## KTaO$_3$ [Pm$\bar{3}$m], at 10 GPa
DFT-LDA results
volume: 11.8 Å³ per atom
lab value: KTaO3 (Pm-3m) at ambient pressure: volume 12.69 Å³/atom (298 K, diffraction)

## CdZnSSe [R3m]
PET-OMAD-S (machine-learned potential) results
volume: 23.5 Å³ per atom

## wurtzite ZnS, +2.25% equibiaxial strain in (0001)
PET-OMat-S (machine-learned potential) results
energy relative to the unstrained cell: 9.067 meV/atom
mean in-plane stress, positive in tension: 2.993 GPa

## TaWNb$_2$ [F$\bar{4}$3m]
SevenNet-l3i5 (machine-learned potential) results
lowest optical phonon at the zone centre (negative if imaginary): 103.1 cm⁻¹

## TaW2Cu [F-43m]
PET-OMAD-S (machine-learned potential) results
volume: 15.3 Å³ per atom

## C54 TiSi$_2$
DFT (PBEsol) results
lattice constant a: 4.762 Å
lattice constant b: 8.182 Å
lattice constant c: 8.496 Å
density: 4.175 g/cm³
mean distance to the nearest neighbour: 2.523 Å
lab value: a = 4.8, b = 8.268, c = 8.552 Å (diffraction, on the paper's own axes), density 4 g/cm³ (orthorhombic)

## B3 BeSe, -1.5% axial strain in the [111] direction
r2SCAN meta-GGA results
energy relative to the unstrained cell: 2.074 meV/atom
uniaxial stress, positive in tension: -2.501 GPa

## CaCd2P2 [P-3m1]
PET-MAD-S 1.6 (machine-learned potential) results
mean lattice thermal conductivity at 300 K: 3.484 W/(m K)
lattice thermal conductivity across the c axis at 300 K: 3.692 W/(m K)
lattice thermal conductivity along the c axis at 300 K: 3.070 W/(m K)
mean lattice thermal conductivity at 300 K with a single isotope of each element: 3.544 W/(m K)

## HfSiC$_2$ [R3m], +2.4% equibiaxial strain in (0001)
DFT (PBEsol) results
remark: doubtful
mean electron effective mass: 0.50 electron masses

## ordered InSb$_{0.5}$P$_{0.5}$ [P$\bar{4}$m2]
DFT (PBEsol) results
shear modulus (Hill average): 24.60 GPa
Young's modulus (Hill average): 63.82 GPa
highest zone-centre vibration of the computed cell: 283.8 cm⁻¹
energy of mixing from InP and InSb in the F-43m structure: 49.33 meV/atom
Poisson's ratio (Hill average): 0.297
longitudinal speed of sound in a polycrystal: 4.000 km/s

## rock-salt KH
DFT (PBEsol) results
remark: without LO-TO splitting
highest zone-center phonon frequency: 481 cm⁻¹

## B$_4$PN$_3$ [P$\bar{4}$3m]
DFT (PBEsol) results
formation energy: -0.66 eV per atom

## TiAu2Al [Fm-3m]
PET-OMAD-S (machine-learned potential) results
shear modulus (Hill average): 27.92 GPa
Young's modulus (Hill average): 78.64 GPa
elastic constant C11: 154.6 GPa
elastic constant C12: 137.2 GPa
elastic constant C44: 57.64 GPa
Poisson's ratio (Hill average): 0.408

## TaCoNiAl [P4mm]
DFT (PBEsol) results
volume: 12.6 Å³ per atom

## TiTaMo$_2$ [Fm$\bar{3}$m]
r2SCAN meta-GGA results
formation energy: -0.11 eV per atom

## Au [Fm-3m]
DFT (PBEsol) results
density of states within about 0.2 eV of the Fermi level: 0.285 states/eV per atom
mean Fermi velocity: 13.34 10⁵ m/s
shear modulus (Hill average): 23.66 GPa
Young's modulus (Hill average): 67.91 GPa
elastic constant C11: 192.6 GPa
elastic constant C12: 166.1 GPa
lab value: shear modulus 28 GPa (hard), Young's modulus 80 GPa (fcc, 298 K), C11 186 GPa (fcc, single crystal, 298 K), C12 163.1 GPa (fcc, 298 K)

## rock-salt BaSe [Fm$\bar{3}$m], -1% axial strain in the [111] direction
PET-OMat-S (machine-learned potential) results
mean lattice thermal conductivity at 300 K: 6.701 W/(m K)
lattice thermal conductivity across the c axis at 300 K: 6.686 W/(m K)
lattice thermal conductivity along the c axis at 300 K: 6.731 W/(m K)
mean lattice thermal conductivity at 300 K with a single isotope of each element: 6.839 W/(m K)

## CuAl2 [P4/mmm], on the lattice of IrAl2
r2SCAN meta-GGA results
resistivity times mean free path, ρλ (in the basal plane): 9.852 10⁻¹⁶ Ω m²
resistivity times mean free path, ρλ (along c): 8.902 10⁻¹⁶ Ω m²

## TiWN [P3m1]
PET-MAD-S 1.6 (machine-learned potential) results
volume: 12.0 Å³ per atom

## AlBP$_2$ [R3m]
DFT (PBEsol) results
remark: without LO-TO splitting
highest zone-center phonon frequency: 706 cm⁻¹

## SrCd$_2$Si$_2$ [I4/mmm], same cell size and shape as SrCd$_2$Ge$_2$
DFT-LDA results
density of states within about 0.2 eV of the Fermi level: 0.419 states/eV per atom

## α-Hf
AM05 results
density of states within about 0.2 eV of the Fermi level: 0.791 states/eV per atom
mean Fermi velocity: 3.962 10⁵ m/s

## CaF2 [Fm-3m], at 16 GPa
DFT (PBEsol) results
lattice constant a: 5.179 Å
density: 3.733 g/cm³
mean distance to the nearest neighbour: 2.243 Å
shortest distance from Ca to its first shell of neighbours: 2.243 Å
longest distance from Ca to its first shell of neighbours: 2.243 Å
change in volume: -12.66 %
lab value: CaF2 (Fm-3m) at ambient pressure: a = 5.45 Å, density 3.18 g/cm³ (natural)

## GaAl$_2$As$_3$ [P3m1]
DFT (PBE) results
volume: 23.7 Å³ per atom

## ordered In$_{0.5}$Al$_{0.5}$Sb [P$\bar{4}$m2]
DFT (PBEsol) results
elastic Debye temperature: 231.2 K

## spinel-type Li$_2$MoO$_4$
AM05 results
remark: without LO-TO splitting
highest zone-center phonon frequency: 892 cm⁻¹

## B$_3$N$_2$As [I$\bar{4}$m2], +0.8% equibiaxial strain in (001)
DFT (PBE) results
energy relative to the unstrained cell: 1.638 meV/atom
mean in-plane stress, positive in tension: 4.161 GPa

## BeTe [F-43m], at 0.5 GPa
DFT (PBEsol) results
mean lattice thermal conductivity at 300 K: 88.81 W/(m K)
mean lattice thermal conductivity at 300 K with a single isotope of each element: 182.4 W/(m K)

## hexagonal-diamond Ge
HSE06 hybrid DFT results
calculated smallest direct gap: 0.304 eV

## ordered Sc$_{0.5}$Ga$_{0.5}$N [P3m1], -2% equibiaxial strain in (0001)
DFT (PBEsol) results
transverse speed of sound in a polycrystal: 3.462 km/s
elastic Debye temperature: 499.1 K

## face-centered cubic Pd
r2SCAN meta-GGA results
volume: 14.9 Å³ per atom
lab value: volume 14.75 Å³/atom (diffraction)

## IrAl$_3$ [P6$_3$/mmc], -4.5% equibiaxial strain in (0001)
optB88-vdW results
density of states within about 0.2 eV of the Fermi level: 0.226 states/eV per atom